| Crystal | Space group | Case | Method | Remark | Result | observed |
|---|---|---|---|---|---|---|
| Ti3V2Si3 | P63/mcm | +3% biaxial strain in the (10-10) plane | CHGNet 0.3.0 (machine-learned potential) | - | strain energy per atom 15.58 meV atom⁻¹; avg. in-plane stress (+ = tension) 5.800 GPa | - |
| YGa3 | Pm-3m | - | r²SCAN | - | DOS within ~0.2 eV of EF 0.380 states/eV per atom; Hill shear modulus 42.55 GPa; VRH Young's modulus 107.0 GPa; second-order elastic constant C11 132.2 GPa; second-order elastic constant C12 44.03 GPa; second-order elastic constant C44 41.57 GPa | - |
| Ba-Zr-In compound BaZrIn6 | P4/mmm | - | GGA-PBEsol | - | cell volume per atom 25.3 Å3/atom | - |
| potassium silver telluride KAgTe | P4/nmm | under uniaxial strain of +0.5% in the [100] direction | GGA-PBEsol | - | length of lattice vector c 7.861 Å; D_calc 5.181 g/cm³; average nearest-neighbor distance ⟨dNN⟩ 3.081 Å; min. Te–1NN distance 2.885 Å; longest Te–neighbour distance in the first coordination sphere 2.893 Å; average lateral strain -0.116 % | - |
| MoSeTe | - | two-dimensional structure | r²SCAN | - | E_vac − E_CBM 3.89 eV | - |
| GaSe | - | sheet | GGA-PBE | - | VBM depth below vacuum 5.83 eV | - |
| BaSrHf2O6 | P4/mmm | +2% biaxial strain in the (001) plane, other dimensions held | GGA-PBE | - | average nearest-neighbor distance ⟨dNN⟩ 2.273 Å; min. Ba–1NN distance 3.004 Å; longest Ba–neighbour distance in the first coordination sphere 3.008 Å | - |
| indium arsenide InAs | - | - | PBE+D3 | - | cell volume per atom 28.7 Å3/atom | volume 27.79 Å³/atom (diffraction) |
| ordered Ta0.5Nb0.5C | P-6 | - | PET-MAD-S 1.6 (machine-learned potential) | - | Hill shear modulus 137.1 GPa; VRH Young's modulus 349.9 GPa; second-order elastic constant C11 413.6 GPa; second-order elastic constant C12 208.0 GPa; second-order elastic constant C13 127.8 GPa; second-order elastic constant C33 600.8 GPa | - |
| cobalt antimonide CoSb2 | Pa-3 | - | GGA-PBE | without LO-TO splitting | highest phonon wavenumber at q = 0 (without LO–TO splitting) 210 1/cm | - |
| ordered Ga0.5In1.5O3 | Pm | +3% strain along the [100] axis, no transverse cell relaxation | GGA-PBEsol | - | average nearest-neighbor distance ⟨dNN⟩ 2.052 Å; min. O–1NN distance 1.885 Å; longest O–neighbour distance in the first coordination sphere 2.356 Å | - |
| lead zirconium titanium oxide Pb2ZrTiO6 | R3m | - | r²SCAN | - | calculated band gap 3.02 eV | - |
| BiSbTe3 | - | two-dimensional structure | GGA-PBEsol | - | calculated band gap 0.73 eV | - |
| gallium indium aluminum nitride GaInAl2N4 | P4/mmm | at 2 GPa | GGA-PBEsol | - | volumetric strain -0.883 % | - |
| α-Mg | - | -3.6% (11-20) biaxial strain, out-of-plane dimension fixed | GGA-PBEsol | - | ⟨vF⟩ 9.818 10⁵ m/s; strain energy per atom 17.70 meV atom⁻¹; avg. in-plane stress (+ = tension) -3.783 GPa | - |
| GaBiO4 | P3121 | - | PBE0@PBE | - | calculated band gap 3.11 eV | - |
| ordered Mg0.25Zn0.75O | Amm2 | - | PBE0@PBE | - | calculated lowest direct bandgap 3.872 eV | Mg0.25Zn0.75O (alloy, wurtzite, P63mc): band gap 3.8 eV (film, 300 K, optical absorption) |
| HfTiO4 | I41/a | on the lattice of HfZrO4 | GGA-PBEsol | - | average nearest-neighbor distance ⟨dNN⟩ 1.917 Å; mean bond length between the Ti site and its 4 nearest neighbours 1.864 Å | - |
| ZnGa6SiN8 | Pm | at 6 GPa | GGA-PBEsol | - | lattice parameter a 5.450 Å; b-axis lattice constant 3.109 Å; length of lattice vector c 10.19 Å; D_calc 6.003 g/cm³; average nearest-neighbor distance ⟨dNN⟩ 1.867 Å; min. N–1NN distance 1.709 Å | - |
| Mn-Fe-Pd-Ni compound MnFePd3Ni3 | P-4m2 | - | PET-OMat-S (machine-learned potential) | - | Hill shear modulus 69.78 GPa; VRH Young's modulus 182.9 GPa; second-order elastic constant C11 215.7 GPa; second-order elastic constant C12 140.5 GPa; second-order elastic constant C13 128.6 GPa; second-order elastic constant C33 220.9 GPa | - |
| CuF | I4/mmm | - | rev-vdW-DF2 | - | DOS within ~0.2 eV of EF 0.614 states/eV per atom; ⟨vF⟩ 1.838 10⁵ m/s; spin polarization near the Fermi level -25.28 %; maximum spin magnetic moment on a single atom 0.057 Bohr magnetons | - |
| GeSiN2O | P21 | +1% uniaxial strain along [010] | HSE06@PBE | - | calculated lowest direct bandgap 5.224 eV | - |
| ZrNi6Si6 | P6/mmm | -0.75% uniaxial strain along [0001] | GFN1-xTB (tight binding) | - | strain energy per atom 0.320 meV atom⁻¹; axial stress under uniaxial loading (tensile positive) -1.435 GPa | - |
| silver bismuth antimonide AgBi2Sb2 | P-3m1 | at 2 GPa | GGA-PBE | - | cell volume per atom 26.6 Å3/atom | - |
| cesium cadmium lead bromide Cs4CdPb3Br12 | Im-3m | +2.4% (001) biaxial strain, out-of-plane dimension fixed | HSE06@PBE | - | calculated lowest direct bandgap 3.073 eV | - |
| ruthenium cobalt nickel silicide Ru2CoNiSi8 | Cm | - | GGA-PBEsol | - | cell volume per atom 13.5 Å3/atom | - |
| platinum sulfide PtS | P4_2/mmc | (100) in-plane biaxial strain of +0.5% | GFN1-xTB (tight binding) | without LO-TO splitting | highest phonon wavenumber at q = 0 (without LO–TO splitting) 369 1/cm | - |
| RbCa4AsO3 | P-6m2 | +0.8% uniaxial strain along [0001] | GGA-PBE | - | strain energy per atom 0.148 meV atom⁻¹; axial stress under uniaxial loading (tensile positive) 0.343 GPa | - |
| ordered Ge0.5Si0.5O2 | Cmmm | under uniaxial strain of +1% in the [010] direction | HSE | - | calculated lowest direct bandgap 4.581 eV | - |
| magnesium tin nitride MgSnN2 | R3m | - | revPBE+D3(BJ) | without LO-TO splitting | highest phonon wavenumber at q = 0 (without LO–TO splitting) 654 1/cm | - |
| CdGeSb2Se5 | P3m1 | (0001) in-plane biaxial strain of -0.5% | rev-vdW-DF2 | doubtful: the gap is so narrow that the bands may be inverted | hole effective mass mh* harmonically averaged over directions 0.374 m_0 | - |
| ordered Si0.5Ge0.25Sn0.25 | R3m | (0001) in-plane biaxial strain of -3.6% | LDA+SOC | - | DOS within ~0.2 eV of EF 0.171 states/eV per atom; ⟨vF⟩ 5.167 10⁵ m/s | - |